First-principles data

| formula | symmetry | case | experiment | theory | remark | result |
|---|---|---|---|---|---|---|
| BaLaCo2O6 | P4/mmm | spins alternating (001) planes | - | LDA+U | doubtful | largest spin moment on one atom 1.637 μB |
| TiBr3 | - | sheet | - | r²SCAN | - | largest spin moment on one atom 0.870 μB |
| SbNi2GaO6 | R3, rhombohedral | - | - | PBE+U | - | largest spin moment on one atom 1.770 μB |
| AgFeS2O8 | C2/m, monoclinic | - | - | PBE | - | largest spin moment on one atom 3.982 μB |
| V3AsO7 | R3m, rhombohedral | - | - | r²SCAN | - | largest spin moment on one atom 1.910 μB |
| Y2Mn2O7 | Fd-3m | +1.5% biaxial strain in the (001) plane | - | PBEsol | - | largest spin moment on one atom 2.791 μB; energy relative to the unstrained cell 5.414 meV/atom; mean in-plane stress, positive in tension 5.535 GPa |
| MnSnO3 | R3c, rhombohedral | - | - | r2SCAN+rVV10 | - | largest spin moment on one atom 4.052 μB |
| V3MnP4O16 | Pm | - | - | r²SCAN | - | largest spin moment on one atom 4.420 μB |
| LiMnO2 | P-1, triclinic | - | LiMnO2 (Pmmn): ordered moment = 3.69 μB (for Mn, at 11 K, by neutron diffraction, on a powder) | r²SCAN | - | largest spin moment on one atom 3.606 μB |
| Eu3GeSi | Cmmm, orthorhombic | - | - | PBE+U | - | largest spin moment on one atom 6.840 μB |
| RbLiMnO2 | C2/m | - | - | PBE+U | - | largest spin moment on one atom 4.460 μB |
| Li4Co3OF8 | Cm, monoclinic | under biaxial strain of +2% in the (100) plane | - | WC | - | largest spin moment on one atom 2.678 μB |
| SbFeS3 | R3c, rhombohedral | - | - | PBEsol | doubtful | largest spin moment on one atom 0.396 μB |
| Rb3FeV2O8 | P-3m1 | - | - | PBE+U | - | largest spin moment on one atom 4.330 μB |
| V2Se3Te | - | sheet, +1.2% in-plane biaxial strain | - | r²SCAN | - | largest spin moment on one atom 1.234 μB |
| T-phase BiFeO3 | - | under biaxial strain of +0.8% in the (001) plane | BiFeO3 (R3c): ordered moment = 3.9 μB (for Fe, give or take 0.2, including the spin that spreads onto neighbouring oxygen, at 5 K, by inelastic neutron scattering, on a single crystal) | rev-vdW-DF2 | - | largest spin moment on one atom 3.666 μB; energy relative to the unstrained cell 0.943 meV/atom; mean in-plane stress, positive in tension 1.567 GPa |
| Na6MnAs3P | P6_3mc, hexagonal | - | - | PBE | - | largest spin moment on one atom 1.980 μB |
| MnNi3F8 | P2/m, monoclinic | -2.4% biaxial strain in (001), no Poisson relaxation | - | PBEsol | - | largest spin moment on one atom 4.373 μB; energy relative to the unstrained cell 12.18 meV/atom; mean in-plane stress, positive in tension -5.969 GPa |
| CoCl2 | - | sheet, -0.75% uniaxial strain along a shortest lattice vector | - | HSE03 | - | largest spin moment on one atom 2.648 μB |
| CsCuMnF6 | C2/c, monoclinic | - | - | r²SCAN | - | largest spin moment on one atom 3.710 μB |
| CaNiSi2O6 | C2/c | - | - | PBEsol | - | largest spin moment on one atom 1.646 μB |
| Ruddlesden–Popper K2NiF4 | - | - | ordered moment = 2 μB (K2NiF4 type, for Ni) | PBE | - | largest spin moment on one atom 1.566 μB |
| Ba3V2O7 | I4/mmm | on the lattice of Ba3Zr2O7 | - | PBE | doubtful | largest spin moment on one atom 0.757 μB |
| SrFe2P4O14 | P-1 | - | - | PBE+U | - | largest spin moment on one atom 4.390 μB |